[LAK] MnRhSb [F-43m, #216]: volume per atom = 20.0 Å3/atom [experiment: volume 19.34 Å³/atom (diffraction)]
[r2SCAN meta-GGA] Ti4CoIr3As4 [P-43m]: volume per atom = 16.5 Å3/atom
[r2SCAN meta-GGA] ScMn3Ni6Cu6 [R3]: volume per atom = 12.4 Å3/atom
[MACE-MPA-0 (machine-learned potential)] CuO₂Br [R-3m, #166]: volume per atom = 13.6 Å3/atom
[r2SCAN meta-GGA] MoAl4 [I4/m]: volume per atom = 15.1 Å3/atom
[r2SCAN meta-GGA] HfTa2Nb2C5 [C2/m]: volume per atom = 11.4 Å3/atom
[DFT (PBEsol)] Al₃As₂Sb [Pmn2₁, #31]: volume per atom = 24.8 Å3/atom
[r2SCAN meta-GGA] Fr₅Cl₂I₃ [C2/m, #12]: volume per atom = 54.8 Å3/atom
[SevenNet-0+D3(BJ) (machine-learned potential)] ferroelectric LiNbO₃: volume per atom = 10.8 Å3/atom [experiment: volume 10.55 Å³/atom (diffraction)]
[rev-vdW-DF2] W₄O₆I₅Br₃ [P1, #1]: volume per atom = 25.0 Å3/atom
[DFT (PBEsol)] Nb₄TaAlMo₂ [P4/mmm, #123]: volume per atom = 16.7 Å3/atom
[r2SCAN meta-GGA] Co₄Sb₄Te₃S [P1, #1]: volume per atom = 20.0 Å3/atom
[DFT (PBEsol)] Tl₂RuCl₂Br₄ [C2/m, #12]: volume per atom = 27.0 Å3/atom
[HSE06 hybrid DFT] Ce₂N₂Se [P-3m1, #164]: volume per atom = 18.2 Å3/atom
[EAM (force field)] Co₂Ni₃Cu [P-3m1, #164]: volume per atom = 11.1 Å3/atom
[PET-OMat-S (machine-learned potential)] Sc₂InN₃ [P4/nmm, #129]: volume per atom = 12.0 Å3/atom
[PET-MAD-S 1.6 (machine-learned potential)] CsBr₂ [I4/mmm, #139]: volume per atom = 45.0 Å3/atom
[HSEsol] Nb₂Pt₂Ag₃Pd₅ [Cm, #8]: volume per atom = 15.3 Å3/atom
[DFT (PBEsol)] Zr₄ZnCdO [P-1, #2]: volume per atom = 18.0 Å3/atom
[DFT (PBEsol)] ScV₃Ru₄ [P4/mmm, #123]: volume per atom = 13.7 Å3/atom
[DFT (PBEsol)] B1 PbSe: volume per atom = 28.3 Å3/atom [experiment: volume 28.45 Å³/atom (120 K, diffraction)]
[SevenNet-l3i5 (machine-learned potential)] Zr₈N₃O₂ [C2/m, #12]: volume per atom = 14.7 Å3/atom
[vdW-DF-C09] La₃ScI₄Br₄ [Cm, #8]: volume per atom = 33.7 Å3/atom
[r2SCAN+rVV10] perovskite CaFeO₃ [Pnma, #62]: volume per atom = 10.4 Å3/atom
[r2SCAN+D3(BJ)] TaBSe [R-3m, #166]: volume per atom = 14.9 Å3/atom
[PET-OMAD-S+D3(BJ) (machine-learned potential)] AuHgS [C2/m, #12] (remark: doubtful: it relaxed to a cell whose proportions differ from the given one's by over 8%): volume per atom = 21.6 Å3/atom
[MACE-MPA-0 (machine-learned potential)] Ta4CrW3N4 [I4mm]: volume per atom = 12.1 Å3/atom
[HSE06 hybrid DFT] Cd3Hg2SeTe4 [Imm2]: volume per atom = 34.1 Å3/atom
[r2SCAN+SOC] Ti₄IrRh [P4/mmm, #123]: volume per atom = 15.2 Å3/atom
[PET-OMat-S (machine-learned potential)] Sc₄Te₃Se [Pm-3m, #221]: volume per atom = 24.5 Å3/atom
[HSE06 hybrid DFT] CsHgBrCl₂ [P2₁/m, #11] (remark: doubtful: it relaxed to a cell whose proportions differ from the given one's by over 8%): volume per atom = 42.6 Å3/atom
[DFT-LDA] ScAsO3 [R3m]: volume per atom = 13.8 Å3/atom